DFT results

rhombohedral CsKZnS2O6 in R3m was studied in mBJ (remark: doubtful), where its directional harmonic mean hole mass ⟨1/mh*⟩⁻¹ equals 7.620 m₀. Substitutional Ta on the W site in trigonal WMoS3Se in P3m1 (1 of 4 replaced) was studied in rev-vdW-DF2, where its cell length a equals 3.228 Å, its unit-cell parameter c equals 12.38 Å, its average of the 6 shortest interatomic distances from the doping site equals 2.451 Å and its volume change per atom equals 0.351 %. Within r²SCAN, a neutral W-on-Zr antisite in ZrW2 in Fd-3m (24-atom cell) is found to have an electronic density of states near the Fermi level (within about 0.4 eV) of 0.433 states/eV per atom. Within PET-OMat-S (machine-learned potential), CdI2-type rhodium ditelluride is found to have an atomic volume of 24.7 Å3/atom. Experiment gives RhTe2 (Pa-3) a volume of 22.27 Å³/atom (diffraction). Within PET-OMAD-S (machine-learned potential), MgZnSi2N4 in Pc is found to have an atomic volume of 10.5 Å3/atom. Within PET-OMat-S (machine-learned potential), the rhombohedral SrCu4As2(10-10) surface in R-3m (4.9 Å slab) is found to have a surface energy σ of 0.92 J/m2. Within r²SCAN, a neutral Ga-on-Zn antisite in rhombohedral IGZO (InGaZnO4) in R3m (calculated in a cell of 28 atoms) is found to have a calculated largest energy gap near the Fermi level of 1.854 eV and a calculated energy of the lowest unoccupied state relative to the highest occupied state of 0.000 eV. When undoped InGaZnO4 (phase not stated) is measured, the band gap is 3.4 eV. Within r²SCAN, the zinc-blende gallium phosphide(110) surface (11.5 Å slab) is found to have an ionisation energy of 5.55 eV. In the lab, it shows an ionisation energy of 6.01 eV ((110) face).